Calculated properties

Task: estimate the DFT (LDA) result for ScAg2Al3 (P6/mmm).
Answer: mean density of states in a window of roughly ±0.2 eV centred on EF 0.291 states/eV per atom

Q: What does DFT-PBEsol give for A15 Ta3Au ((001) plane strained biaxially by +1%, remaining dimensions unchanged) (remark: without LO-TO splitting)?
A: The highest phonon wavenumber at q = 0 (without LO–TO splitting) is 206 cm-1.

Task: estimate the DFT-PBEsol result for δ-Al3Ni2 (-2% axial strain in the [11-20] direction).
Answer: volume 13 Å³/atom

Q: What does DFT-PBEsol give for TaRu2Ag (I-4m2, tetragonal)?
A: The bulk modulus is 254 GPa.

Task: estimate the r²SCAN+D3(BJ) result for KMgZnBO3Br2 (R3) (remark: doubtful: it includes the strain energy of another functional's geometry).
Answer: formation energy from the elements -2.3 eV per atom

Task: estimate the r²SCAN+SOC result for BaAg2InSn (I-4m2, tetragonal).
Answer: volume 27 Å³/atom

Task: estimate the DFT-HSE06 result for Cu2AlGa3O8 (R-3m).
Answer: max. atomic spin moment ms 0.795 Bohr magnetons

Q: What does DFT-HSE06 give for LuTaSe4 (P2/c, monoclinic)?
A: The computed E_gap is 1.2 eV.

Task: estimate the DFT (LDA) result for BaMg3Te4 (P63/mmc).
Answer: computed minimum vertical band gap 1.286 eV

Task: estimate the MACE-MPA-0 (machine-learned potential) result for Ti2NbFe2Pd (I4/mmm).
Answer: transverse acoustic velocity vT in polycrystalline form 2.683 km s⁻¹ and elastic-constant Debye temperature TD 369.4 K

Experimentally, SiO2 (P3121) has a volume of 12.58 Å³/atom (diffraction).
Q: What does DFT-r2SCAN give for SiO2 (C2, monoclinic)?
A: The volume is 17 Å³/atom.

Task: estimate the DFT-r2SCAN result for Cd3Pt4Li (I4/mmm, tetragonal) (cell parameters taken from Cd3Pt4In).
Answer: mean density of states in a window of roughly ±0.2 eV centred on EF 0.303 states/eV per atom

Task: estimate the rVV10 result for HfZrSnSe5Te (Cm, monoclinic).
Answer: volume 28 Å³/atom

Task: estimate the PBEsol+DMFT result for Cu2SbNS8 (C2, monoclinic).
Answer: largest local d moment surviving at long times in the paramagnet 0.009 Bohr magnetons and highest instantaneous on-site magnetic moment of the d electrons 0.591 Bohr magnetons

Experimentally, GaAs (F-43m) has a band gap of 1.43 eV (bulk).
Task: estimate the MS-PBEl result for GaAs (P4/nmm, tetragonal).
Answer: computed E_gap 0.0 eV

Q: What does vdW-DF-C09 give for α-AuO2F6?
A: The max. atomic spin moment ms is 0.515 Bohr magnetons.

Task: estimate the DFT-r2SCAN result for Ta5NbC2N4 (Amm2, orthorhombic).
Answer: e-ph coupling constant 0.368 and mean free path of electrons at 300 K 7.600 nm

Task: estimate the DFT-HSE06 result for ScSbO4 (I41/a).
Answer: volume 11 Å³/atom

Task: estimate the DFT-r2SCAN result for CsLaO2 (R-3m).
Answer: volume 21 Å³/atom

Q: What does DFT-r2SCAN give for Mg3SnTe4 (R-3m, rhombohedral)?
A: The ρ_calc is 5.212 g/cc, the nearest-neighbor distance averaged over all atoms is 3.011 Å, the a-axis length is 4.284 Å, the c-axis length is 42.22 Å and the ⟨dNN⟩ (Mg site, 6-fold coordination) is 2.995 Å.

Q: What does mBEEF give for VPd2Ag (P4/mmm)?
A: The volume is 15 Å³/atom.

Q: What does DFT-PBEsol give for Rh5Zn (P4/mmm, tetragonal) (biaxially strained by +2.4% in the (001) plane)?
A: The lowest zone-center optical phonon frequency (negative if imaginary) is 95.23 cm-1.

Task: estimate the DSH result for Ba2LaSbO6 (Fm-3m, cubic) (cell parameters taken from Ba2YSbO6).
Answer: computed minimum vertical band gap 7.447 eV

Q: What does DFT-PBEsol give for ordered CdS0.5Se0.5 (I4_1/amd, tetragonal) (biaxially strained by -1.5% in the (001) plane)?
A: The volume is 21 Å³/atom.